[PBE0] KEuGeS4 [P21, No. 4]: calculated band gap = 1.74 eV; vs observed: band gap = 1.71 eV